Computed values

BiSb3Te5Se, freestanding sheet; HSE06@PBE (remark: doubtful); conduction band minimum below the vacuum level: 4.04 eV
Pb5S3SeTe in R3m, indium replacing lead (site 1 of 5), on 1 of 20 sublattice sites; r2SCAN (remark: doubtful: it includes the strain energy of another functional's geometry); ΔE_sub: 0.76 eV
GeSi5 in Imm2; PBE; cell parameter a: 3.903 Å; b-axis lattice constant: 11.71 Å; c-axis lattice parameter: 5.519 Å
rock-salt YN in Fm-3m, (001) surface plane, film thickness 7.4 Å; PW91; calculated minimum direct band gap: 0.370 eV; vs expt.: bulk YN (Fm-3m): smallest direct gap 1.45 eV (powder, optical absorption edge)
CaFe2PAs in I4mm, (100) surface plane, film thickness 5.9 Å; PBE (remark: doubtful); WF: 4.06 eV
WMoO6 in P4mm; HSE06; calculated widest band gap in the vicinity of the Fermi level: 1.201 eV; calculated energy gap between occupied and unoccupied states: 1.201 eV
Ge2STe in Cm, (010) surface, 9.9 Å film; PBEsol; ionisation energy: 4.71 eV
Cd3S2Te in C2/m; r2SCAN; average bond length from Te to its 6 closest atoms: 2.986 Å
SrAu2Se4 in I41/a, neutral H interstitial, 28-atom cell; LDA; calculated widest band gap in the vicinity of the Fermi level: 0.322 eV; calculated energy gap between occupied and unoccupied states: 0.000 eV
A-type La2O3, (0001) surface plane, film thickness 6.0 Å; PBEsol; calculated energy gap: 3.93 eV; vs expt.: bulk La2O3 (P-3m1): band gap 5.5 eV
NbRuCoAl in P4mm, (110) surface plane, film thickness 8.7 Å; PET-OMat-S (machine-learned potential); surface energy per unit area: 1.94 J/m^2
chalcopyrite LiGaTe2; LDA; calculated energy gap: 1.63 eV; vs expt.: band gap 2.31 eV (chalcopyrite)